CrMnCoSi (chromium manganese cobalt silicide) (space group F-43m) was studied in PBEsol+SOC (remark: doubtful), where its density of states within about 0.2 eV of the Fermi level equals 0.303 states/eV per atom, its largest spin moment on one atom equals 2.429 μB and its largest orbital moment on one atom, in size equals 0.025 μB. Within EAM (force field), intermetallic Ta3W2Mo (space group Cmmm) is found to have a shear modulus (Hill average) of 99.04 GPa, a Young's modulus (Hill average) of 260.0 GPa, a highest zone-centre vibration of the computed cell of 222.2 cm⁻¹, an energy of mixing from W5Mo and Ta5Mo in the Cmmm structure of -10.43 meV/atom, a Poisson's ratio (Hill average) of 0.313 and a longitudinal speed of sound in a polycrystal of 4.681 km/s. Within r2SCAN+SOC, CsMgAuSe2 (cesium magnesium gold selenide) (space group Cmme) is found to have a volume of 30.2 Å³/atom. intermetallic Au4AgSn3 (space group Pmm2) (under uniaxial strain of +2% in the [001] direction) was studied in WC, where its theoretical band gap equals 0.00 eV. MgAg2SiTe4 (space group I-4) was studied in r2SCAN (remark: without LO-TO splitting), where its highest zone-center phonon frequency equals 338 cm-1. Within PBEsol, Ca4NBiTe (space group Cmcm) (remark: doubtful) is found to have a static dielectric constant of 20.1. Within PBEsol, NaTiFeBiO6 (space group R3) (remark: doubtful) is found to have an elastic constant C44 of 80.40 GPa, a highest zone-centre vibration of the computed cell of 776.8 cm⁻¹, a Poisson's ratio (Hill average) of 0.241, a longitudinal speed of sound in a polycrystal of 5.977 km/s, a transverse speed of sound in a polycrystal of 3.493 km/s and an elastic Debye temperature of 522.0 K. GeBi2Te4 (space group R-3m) (under uniaxial strain of -3.6% in the [1-100] direction) was studied in LDA (remark: without LO-TO splitting), where its highest zone-center phonon frequency equals 157 cm-1. In experiments on unstrained GeBi2Te4 (R-3m), the highest zone-centre phonon is 152 cm⁻¹ (single crystal, 300 K, Raman scattering). intermetallic CaZrIr (space group P4/nmm) was studied in rev-vdW-DF2 (remark: doubtful: it includes the strain energy of another functional's geometry), where its formation energy equals -0.54 eV/atom. Ti3SnN2 (titanium tin nitride) (space group P6_3/mmc) was studied in optB88-vdW, where its density of states within about 0.4 eV of the Fermi level equals 0.568 states/eV per atom. PbGe9 (lead germanide) (space group R3m) was studied in LAK, where its theoretical band gap equals 0.00 eV. Within mBEEF, Mg2Sc6O (space group Fm-3m) is found to have a volume of 21.2 Å³/atom. Within r2SCAN, intermetallic CaMgZn2Al (space group I-4m2) ((001)-plane biaxial strain: +0.75%) is found to have a lowest optical phonon at the zone centre (negative if imaginary) of 104.9 cm⁻¹. Within LDA, Mg3Ge2CN6 (space group C2/m) is found to have a hole mass (harmonic mean over directions) of 0.945 m_e and a highest zone-centre vibration of the computed cell of 2019 cm⁻¹. Within r2SCAN, NaCdIrH6 (space group F-43m) is found to have a volume of 9.3 Å³/atom. MnP (manganese phosphide) (space group Cmcm) was studied in rev-vdW-DF2, where its density of states within about 0.2 eV of the Fermi level equals 0.763 states/eV per atom and its mean Fermi velocity equals 1.928 10⁵ m/s. Within PET-OMAD-S (machine-learned potential), La4Zn3Ga (space group R-3m) is found to have a lowest optical phonon at the zone centre (negative if imaginary) of 48.59 cm⁻¹. Within PBEsol, ordered Mg0.4Zn0.6O (space group R-3m) is found to have a lowest optical phonon at the zone centre (negative if imaginary) of 85.12 cm⁻¹, a mean lattice thermal conductivity at 300 K of 7.270 W/(m K), a lattice thermal conductivity across the c axis at 300 K of 8.175 W/(m K), a lattice thermal conductivity along the c axis at 300 K of 5.459 W/(m K) and a mean lattice thermal conductivity at 300 K with a single isotope of each element of 7.410 W/(m K). Within HSEsol, intermetallic Ni4Au (space group R-3m) (remark: doubtful: the cell isn't fully relaxed) is found to have a theoretical band gap of 0.00 eV. Within r2SCAN, intermetallic ZrWNb2 (space group Fm-3m) is found to have a volume of 18.2 Å³/atom. Within r2SCAN, MgO2 (space group Pa-3) (-0.5% biaxial strain in the (001) plane) is found to have an energy relative to the unstrained cell of 0.448 meV/atom and a mean in-plane stress, positive in tension of -1.538 GPa. intermetallic MgYIr2Ga2 (space group P-3m1) was studied in LDA+SOC, where its density of states within about 0.2 eV of the Fermi level equals 0.311 states/eV per atom. Within LDA, InGa4AlP6 (space group P3m1) is found to have a formation energy of -0.40 eV/atom. Ag2HgGeS4 (space group I-4) was studied in optB88-vdW (remark: doubtful: the gap is so narrow that the bands may be inverted), where its mean electron effective mass equals 0.05 m_e.